Simulation summary

Within PBEsol, BaSb$_{3}$ in #14 (pressure: 6 GPa) is found to have an atomic volume of 28 Å3/atom.
TiZnN$_{2}$ in #33 was studied in r2SCAN, where its atomic volume equals 12 Å3/atom.
GaRuMn$_{2}$ in #123 (pressure: 4 GPa) was studied in r2SCAN, where its atomic volume equals 13 Å3/atom.
Ga$_{2}$Pd$_{2}$PtLa in #65 (-3.6% (010) biaxial strain) was studied in r2SCAN, where its atomic volume equals 18 Å3/atom.
Al$_{2}$PtRu$_{2}$IrMn$_{2}$ in #115 was studied in HSE06, where its atomic volume equals 14 Å3/atom.
Within PBEsol, PbCd5S6 in P3m1 is found to have an atomic volume of 26 Å3/atom.
NiCoPt in #156 was studied in LDA, where its atomic volume equals 12 Å3/atom.
VTiHfTe$_{6}$ in #156 (-0.8% (0001) biaxial strain) was studied in rev-vdW-DF2, where its atomic volume equals 27 Å3/atom.
In experiments on TaSi2 (P6422), the volume is 14.47 Å³/atom (diffraction). Within AM05, C40 TaSi$_{2}$ is found to have an atomic volume of 14 Å3/atom.
Within r2SCAN, Ta$_{2}$Li$_{2}$SeTe$_{3}$ in #156 (pressure: 4 GPa) is found to have an atomic volume of 20 Å3/atom.
In experiments on C6N6O3 (P21/c) at ambient pressure, the volume is 13.90 Å³/atom (293 K, diffraction). Within rVV10, C6N6O3 in P21/c (at 2 GPa) is found to have an atomic volume of 12 Å3/atom.
Mo$_{2}$AsN in #25 was studied in MACE-MPA-0 (machine-learned potential), where its atomic volume equals 13 Å3/atom.
GeSnO3 in Pm-3m was studied in PBEsol, where its atomic volume equals 13 Å3/atom.
Within r2SCAN+D3(BJ), W2SnS6 in P3m1 (-3% biaxial strain in the (0001) plane) is found to have an atomic volume of 18 Å3/atom.
MoNbSeTe$_{3}$ in #187 was studied in r2SCAN+rVV10, where its atomic volume equals 25 Å3/atom.
Within r2SCAN, Ir5Pt3Ni2 in Cm (Cm order with 52% unlike pairs) is found to have an atomic volume of 14 Å3/atom.